Calculations on TaAs2 [C2/m] (-1% biaxial strain in the (001) plane) with PET-OMat-S+D3(BJ) (machine-learned potential) yield a volume per atom of 17.4 Å3/atom.
With PBEsol, we obtain for LaAsO4 [I4_1/amd, tetragonal] (-3% biaxial strain parallel to (001)) a volume per atom of 14.4 Å3/atom.
With PBEsol, we obtain for CaCePd2As2 [P-3m1, trigonal] a volume per atom of 20.3 Å3/atom.
With r²SCAN, we obtain for ordered Mn2Ga0.5In0.5 [Cmmm, orthorhombic] a volume per atom of 12.7 Å3/atom.
With PET-OMat-S (machine-learned potential), we obtain for Mg3IrAu2 [P4/mmm, tetragonal] a volume per atom of 17.0 Å3/atom.
With SevenNet-l3i5 (machine-learned potential), we obtain for BaGa2B2O7 [R32, rhombohedral] a volume per atom of 16.1 Å3/atom. In the lab, BaGa2B2O7 (Cmcm) shows a volume of 12.36 Å³/atom (diffraction).
With EAM (force field), we obtain for Pt3Au [Cmmm, orthorhombic] a volume per atom of 15.5 Å3/atom.
With PBEsol, we obtain for AgCu2Al [Pm, monoclinic] a volume per atom of 13.6 Å3/atom.
With PBEsol, we obtain for Hf2V3Mo2 [R-3m] a volume per atom of 15.7 Å3/atom.
With MACE-MPA-0+D3(BJ) (machine-learned potential), we obtain for HP1-SiS2 [P2_1/c, monoclinic] (-3.6% [001] uniaxial strain) a volume per atom of 22.9 Å3/atom. Measurements on unstrained SiS2 (I-42d) find a volume of 21.34 Å³/atom (diffraction).
Calculations on Ag12Bi3Sn [P4/mmm, tetragonal] with PET-OMat-S (machine-learned potential) yield a volume per atom of 20.5 Å3/atom.
With N12, we obtain for MnGe4Se5 [I4, tetragonal] (remark: not the ground state) a volume per atom of 21.6 Å3/atom.
With PBEsol, we obtain for Hg7Al [Fm-3m, cubic] a volume per atom of 22.5 Å3/atom.
With PBEsol, we obtain for Re2GaC [P6_3/mmc, hexagonal] a volume per atom of 12.3 Å3/atom.
Calculations on TaNb2 [Fd-3m, cubic] with WC yield a volume per atom of 18.2 Å3/atom.
Calculations on Cu2SnSeTe2 [Cmc2_1, orthorhombic] with SevenNet-0 (machine-learned potential) yield a volume per atom of 27.8 Å3/atom.
With r²SCAN, we obtain for ordered Mg3Si0.5Ge1.5 [Immm, orthorhombic] a volume per atom of 19.5 Å3/atom.
With HSE06+D3, we obtain for PF3 [Ama2] (+1.5% biaxial strain in the (100) plane) a volume per atom of 18.6 Å3/atom.
Calculations on SnP [Cmc21] with rev-vdW-DF2 yield a volume per atom of 26.4 Å3/atom.
Calculations on Cd4Zn2Se5Te [P3m1] with PET-MAD-S 1.6 (machine-learned potential) yield a volume per atom of 27.7 Å3/atom.
Calculations on chalcopyrite ZnSnAs2 [I-42d] (+2.4% uniaxial strain along [110]) with r²SCAN yield a volume per atom of 25.6 Å3/atom. Measurements on unstrained ZnSnAs2 (I-42d) find a volume of 25.04 Å³/atom (diffraction).
Calculations on SbInPAs [R3m, rhombohedral] (at a pressure of 4 GPa) with rev-vdW-DF2 yield a volume per atom of 27.6 Å3/atom.
With MACE-MPA-0 (machine-learned potential), we obtain for Li2MnCl4 [I-42m] a volume per atom of 25.7 Å3/atom.
Calculations on NiSi2 [Fm-3m, cubic] with r²SCAN yield a volume per atom of 13.0 Å3/atom. As measured, it has a volume of 13.17 Å³/atom (diffraction).
With r²SCAN, we obtain for TiNi2Al [Fm-3m, cubic] a volume per atom of 12.5 Å3/atom.
With rigid-ion Morse (force field), we obtain for ilmenite-type MgSnO3 a volume per atom of 11.5 Å3/atom.
With PET-OMat-S (machine-learned potential), we obtain for Hg2Ge2PAs3 [C2, monoclinic] (-1% biaxial strain parallel to (001)) a volume per atom of 25.4 Å3/atom.
With HISS+SOC, we obtain for Bi3AsS3 [P2_1/m, monoclinic] (remark: doubtful: it relaxed to a cell whose proportions differ from the given one's by over 8%) a volume per atom of 28.8 Å3/atom.
Calculations on ordered Al0.5Ga0.5N [R-3m, rhombohedral] with HSE06 yield a volume per atom of 8.8 Å3/atom.
With rev-vdW-DF2, we obtain for Ti2SnPtS8 [P3m1, trigonal] (-1.6% biaxial strain parallel to (0001)) a volume per atom of 19.8 Å3/atom.
Calculations on InSbTe2 [P4/mmm, tetragonal] with PBEsol yield a volume per atom of 29.9 Å3/atom.
With GFN1-xTB (tight binding), we obtain for SnGeSi4N8 [Pm, monoclinic] (+0.5% [100] uniaxial strain) a volume per atom of 11.8 Å3/atom.